Simulation summary

r2SCAN predicts that zinc silicate-II has an average volume per atom of 11.3 Å³/atom. As measured, Zn2SiO4 (R-3) has a volume of 12.42 Å³/atom (diffraction).

r2SCAN+D3(BJ) gives MgO4 [P2/m] a mean density of states in a window of roughly ±0.2 eV centred on E$_F$ of 0.509 states/eV per atom.

PBEsol predicts that Re$_4$S$_4$TeSe$_3$ [#160] has an average volume per atom of 19.1 Å³/atom.

r2SCAN gives Ga$_5$AlSb$_6$ [#25] a calculated E$_g$ of 0.61 eV.

MACE-MPA-0 (machine-learned potential) predicts that HfFe$_4$Pd [#216] (remark: without LO-TO splitting) has an ω$_{max}$(Γ) of 247 cm^-1.

HSE06 gives AlB$_2$N$_3$ [#44] (-1% uniaxial strain along [010]) a calculated E$_g$ of 4.49 eV.

SevenNet-l3i5 (machine-learned potential) gives Sr$_3$BAsO$_3$ [#194] an average volume per atom of 20.1 Å³/atom.

r2SCAN gives Ba3CaTa2O9 [P-3m1] (+4.5% shear strain between [1-100] and [11-20]) a strain energy per atom of 7.766 meV/atom and a shearing stress of 3.753 GPa.

PBEsol predicts that anti-Ruddlesden–Popper Ca$_4$As$_2$O [#139] has a lowest ω$_{opt}$(Γ) (< 0 if imaginary) of 103.8 cm^-1.

PBEsol predicts that zinc-blende boron phosphide (+1% uniaxial strain along [110]) has an average volume per atom of 11.6 Å³/atom. As measured, unstrained BP (F-43m) has a volume of 11.68 Å³/atom (diffraction).

PET-OMat-S (machine-learned potential) gives K$_2$Li$_2$SeTe [#99] (+2.4% uniaxial strain along [110], other dimensions held) a strain energy per atom of 2.060 meV/atom and an axial stress under uniaxial loading (tensile positive) of 0.964 GPa.

HSE06 gives Sn$_5$Te [#12] a heat of formation of 0.13 eV per atom.

optB88-vdW predicts that Ru$_3$Cu$_2$Al$_5$ [#123] has a heat of formation of -0.50 eV per atom.

G0W0+BSE predicts that CdSiF$_6$ [#148] has a binding energy E$_{bind}$ of the lowest momentum-direct exciton of 1.865 eV, a photon energy of the first optically allowed exciton resonance of 8.326 eV and a BSE refractive index at 589 nm of 1.410.

PBEsol+DMFT predicts that SrTiPt$_2$Ga [#119] has a max. long-lived d moment (PM state) of 0.304 Bohr magnetons, a max. instantaneous d moment of 1.623 Bohr magnetons and a quasiparticle mass enhancement of 1.144.

B3LYP predicts that SrSnSSe [#25] has a calculated lowest direct band-gap energy E$_{dir}$ of 1.286 eV.

GW (G₀W₀@r2SCAN) predicts that Na$_7$TaO$_6$ [#146] has a calculated lowest direct band-gap energy E$_{dir}$ of 4.948 eV.

r2SCAN predicts that TaNi$_5$ [#65] (-2.25% biaxial strain in the (001) plane) has an average volume per atom of 11.3 Å³/atom.

HSE06 gives CaLaIn$_4$ [#44] (-3% uniaxial strain along [100]) a mean density of states in a window of roughly ±0.2 eV centred on E$_F$ of 0.428 states/eV per atom, a strain energy per atom of 5.595 meV/atom and an axial stress under uniaxial loading (tensile positive) of -2.225 GPa.

r2SCAN+D3(BJ)-ATM predicts that Zr$_3$TaC$_2$N$_2$ [#166] (-1.5% biaxial strain in the (0001) plane) has an average volume per atom of 11.7 Å³/atom.

WC predicts that Cd$_2$HgTe$_3$ [#156] (remark: doubtful: the gap is so narrow that the bands may be crossed or inverted) has a calculated lowest direct band-gap energy E$_{dir}$ of 0.043 eV.

PBEsol gives La$_2$Sc$_3$In$_2$N$_7$ [#160] (remark: doubtful) an ε$_s$ of 93.2.

PET-MAD-S 1.6 (machine-learned potential) gives Fr5CuO2Te [P4/mmm] an average volume per atom of 38.9 Å³/atom.

HSE03 predicts that Cs2KCl3 [P-3m1] (on the lattice of Cs2KBr3) has a calculated lowest direct band-gap energy E$_{dir}$ of 5.510 eV.